Ni₂₅RhPt₅AuGe₃₀BAs in Pm, monoclinic was studied in r2SCAN, where its V/N equals 13.9 A^3/atom. When Rb2Cr2O7 (C2/c) is measured, the volume is 17.69 Å³/atom (diffraction). rubidium dichromate (Rb₂Cr₂O₇) in C2/c, monoclinic was studied in r2SCAN, where its V/N equals 17.7 A^3/atom. Cd₃MoN₄ in I-42m, tetragonal was studied in r2SCAN, where its V/N equals 15.2 A^3/atom. In experiments on LaScO3 (Pnma), the volume is 13.31 Å³/atom (diffraction). LaScO3 in P63/mmc was studied in HSE06, where its V/N equals 15.0 A^3/atom. Within r2SCAN+rVV10, KLiSiB₃ in R-3m, rhombohedral is found to have a V/N of 16.1 A^3/atom. Within HSE06, Cs₂WNBr₅ in I4mm, tetragonal is found to have a V/N of 36.1 A^3/atom. Ti₃S in P4/nmm, tetragonal was studied in PBEsol, where its V/N equals 15.8 A^3/atom. Within r2SCAN, Ba₂ZrSe₂S₂ in Pbam, orthorhombic is found to have a V/N of 30.0 A^3/atom. Within r2SCAN+rVV10, KNb7Bi2 in P4/nmm is found to have a V/N of 25.5 A^3/atom. BaLa₂Ac₂Au₄ in Immm, orthorhombic was studied in r2SCAN, where its V/N equals 32.9 A^3/atom. Within r2SCAN+rVV10, Ca2MgTeSe2 in Immm is found to have a V/N of 25.9 A^3/atom. Ti₉GeO₂₀ in I-4, tetragonal was studied in r2SCAN+U, where its V/N equals 11.4 A^3/atom. PrNbO4 in C2/c was studied in r2SCAN, where its V/N equals 13.7 A^3/atom. In experiments on TiC (Fm-3m), the volume is 10.13 Å³/atom (diffraction). Within r2SCAN, rock-salt titanium carbide is found to have a V/N of 10.1 A^3/atom. As measured, FeRh (Pm-3m) has a volume of 13.41 Å³/atom (diffraction). Within r2SCAN, iron rhodium (FeRh) in P4/nmm, tetragonal is found to have a V/N of 13.4 A^3/atom. Within HSEsol, Zn3BeS4 in I-42m is found to have a V/N of 17.9 A^3/atom. Within HSE06+D3, MgGeP2 in I-42d is found to have a V/N of 21.2 A^3/atom. Within r2SCAN, Sc₄Pt₃Sn in P4/mmm, tetragonal is found to have a V/N of 18.9 A^3/atom. Mn₅Pt₅Sb₄ in I-4, tetragonal was studied in r2SCAN, where its V/N equals 21.3 A^3/atom. Within PBEsol, Zr₄NbHgCdTlB₈ in P3m1, trigonal is found to have a V/N of 13.0 A^3/atom. In experiments on Sc2Te3 (Fddd), the volume is 29.41 Å³/atom (298 K, diffraction). Within r2SCAN+rVV10, Sc2Te3 in R-3 is found to have a V/N of 30.0 A^3/atom. lead-zinc melilite (Pb₂ZnSi₂O₇) was studied in r2SCAN, where its V/N equals 14.2 A^3/atom. Within HSE06, BaSrCaONF in Pnma, orthorhombic is found to have a V/N of 18.1 A^3/atom. TlTm₃V₄O₁₆ in P-4m2, tetragonal was studied in r2SCAN, where its V/N equals 12.9 A^3/atom. Within r2SCAN, Co₄BeGeB₂ in I4/mcm, tetragonal is found to have a V/N of 9.3 A^3/atom. Within r2SCAN+rVV10, PbNd₄Te₃ in I4/mmm, tetragonal is found to have a V/N of 32.2 A^3/atom. Within r2SCAN, CaTbGe₃ in Pmmn, orthorhombic is found to have a V/N of 22.6 A^3/atom. Within r2SCAN, TcGe in P2₁3, cubic is found to have a V/N of 14.5 A^3/atom. HgCd₄Te₅ in R3m, rhombohedral was studied in HSE06+D3, where its V/N equals 33.5 A^3/atom. Ra₂BaLaPd₄ in Pm, monoclinic was studied in r2SCAN, where its V/N equals 30.4 A^3/atom. Within r2SCAN, Mg₆₃Zn₈SiN₄₈ in P3, trigonal is found to have a V/N of 12.4 A^3/atom. CsBe₂Al₂SbTe₄ in C222, orthorhombic was studied in HSE06+D3, where its V/N equals 31.6 A^3/atom.